First-principles data

Task: estimate the r2SCAN+rVV10 result for Tl2HgSiSe4 in I-42m.
Answer: shear modulus G 13 GPa and tensile modulus 35 GPa

Q: What does DFT (r2SCAN) give for CaSnO3 in R-3?
A: The shear modulus G is 61.5 GPa and the tensile modulus is 161 GPa.
In experiments on CaSnO3 (Pnma), the shear modulus is 89.3 GPa (powder, ultrasonic interferometry).

Task: estimate the DFT (r2SCAN) result for UCr2B6 in Immm, orthorhombic.
Answer: shear modulus G 224 GPa and tensile modulus 517 GPa

Task: estimate the r2SCAN+U result for NiGe(BO3)2 in R-3, rhombohedral.
Answer: shear modulus G 111 GPa and tensile modulus 280 GPa

Q: What does DFT (r2SCAN) give for Zr3Be4Si2 in P-62m, hexagonal?
A: The shear modulus G is 115 GPa and the tensile modulus is 269 GPa.

Task: estimate the r2SCAN+rVV10 result for TlSe-type InGaSe2 in I4/mcm.
Answer: shear modulus G 19 GPa and tensile modulus 48 GPa

Q: What does r2SCAN+rVV10 give for RbRhSn3 in P63/mmc?
A: The shear modulus G is 38 GPa and the tensile modulus is 92 GPa.

Q: What does DFT (r2SCAN) give for LuCu4Ag in F-43m, cubic?
A: The shear modulus G is 46 GPa and the tensile modulus is 122 GPa.

Task: estimate the DFT (r2SCAN) result for Ta2ReCo in Fm-3m, cubic.
Answer: shear modulus G 115 GPa and tensile modulus 298 GPa

Q: What does DFT-PBE give for 3C-silicon carbide in F-43m, cubic?
A: The shear modulus G is 186 GPa and the tensile modulus is 432 GPa.
Measurements on SiC (F-43m) find a shear modulus of 168 GPa (β, ZnS type) and a Young's modulus of 420 GPa (β).

Task: estimate the r2SCAN+rVV10 result for LiAgO2 in P21/m.
Answer: shear modulus G 26 GPa and tensile modulus 69 GPa

Task: estimate the DFT-PBE result for Re4P in P6_3/mmc, hexagonal.
Answer: shear modulus G 151 GPa and tensile modulus 393 GPa

Q: What does DFT (r2SCAN) give for Au3Ti4N3 in R-3m, rhombohedral?
A: The shear modulus G is 81.8 GPa and the tensile modulus is 216 GPa.

Task: estimate the DFT (r2SCAN) result for ScUO4 in C2/c, monoclinic.
Answer: shear modulus G 66 GPa and tensile modulus 174 GPa

Q: What does DFT-PBE give for alpha-AlF3 in R-3c?
A: The shear modulus G is 59 GPa and the tensile modulus is 116 GPa.

Task: estimate the DFT-PBE result for Hf2Rh3Si2 in Pbam, orthorhombic.
Answer: shear modulus G 92.1 GPa and tensile modulus 239 GPa